Calculated properties

| crystal | space group | system | experimental value | functional | average volume per atom [Å³/atom] |
|---|---|---|---|---|---|
| RhSiS | P21/c, No. 14 | - | - | SCAN | 15.4 |
| Cu2GaAlTe2Se2 | C2 | - | - | DFT-PBEsol | 24.1 |
| InScPt2Ga2 | P-3m1, No. 164 | external pressure of 5 GPa | - | MACE-MPA-0 (machine-learned potential) | 16.9 |
| CsSbN2 | Fd-3m | at 4 GPa | - | DFT-r2SCAN | 21.2 |
| Cu2NiSn | R3m, No. 160 | external pressure of 5 GPa | Cu2NiSn (Fm-3m) at ambient pressure: volume = 13.26 Å³/atom (diffraction) | PET-OMat-S (machine-learned potential) | 13.4 |
| NiPd5 | C2/m, No. 12 | - | - | DFT-PBEsol | 14.0 |
| K2Sn4SeS7 | P1, No. 1 | +1% isotropic strain within the (010) plane | - | DFT-HSE06 | 31.4 |
| Y3Au | Cmcm, No. 63 | - | - | N12 | 27.6 |
| kawazulite (Bi2Te2Se) | - | under uniaxial strain of +3% in the [11-20] direction | - | r2SCAN+D3(BJ) | 33.2 |
| In3Al3As4P2 | Cm, No. 8 | external pressure of 1 GPa | - | DFT-r2SCAN | 24.3 |
| C30H18 | P21/c | at 6 GPa | C30H18 (P21/c) at ambient pressure: volume = 9.30 Å³/atom (100 K, diffraction) | r2SCAN+D3(BJ) | 7.5 |
| La2NiCdO6 | R3, No. 146 | R3 atomic arrangement with 43% mixed pairs | - | PET-MAD-S 1.6+D3(BJ) (machine-learned potential) | 12.8 |
| MnFeCo3Ni3 | Cccm | - | - | MACE-MPA-0 (machine-learned potential) | 11.3 |
| Nb3Ru4Cu | I4/mmm | - | - | PET-OMat-S (machine-learned potential) | 15.4 |
| Al3Ga | Pm-3m | - | - | DFT-r2SCAN | 16.1 |
| Nb3Te2 | I4/mmm, No. 139 | under uniaxial strain of -1.5% in the [110] direction | - | rev-vdW-DF2 | 22.2 |
| C10H18 | P21/c, No. 14 | - | volume = 8.67 Å³/atom (150 K, diffraction) | PET-OMAD-S+D3(BJ) (machine-learned potential) | 7.0 |
| Ti4NiAu3 | P4/mmm, No. 123 | - | - | MACE-MPA-0 (machine-learned potential) | 16.3 |
| PdCo2Sn4 | C2/m, No. 12 | +1.6% isotropic strain within the (100) plane | - | DFT-PBEsol | 18.5 |
| IrSnSe4 | P2/m, No. 10 | - | - | r2SCAN+D3(BJ)-ATM | 22.3 |
| GaIn4AsBi4 | R3m, No. 160 | - | - | DFT-r2SCAN | 35.4 |
| C4H16B5NO11 | P1, No. 1 | +0.75% isotropic strain within the (001) plane | unstrained C4H16B5NO11 (P1): volume = 9.50 Å³/atom (120 K, diffraction) | r2SCAN+rVV10 | 9.1 |
| Y2TaNbPb2 | P-4m2 | - | - | PET-MAD-S 1.6 (machine-learned potential) | 24.6 |
| Ni2PdSn2 | P3m1, No. 156 | - | - | OFR2 | 16.1 |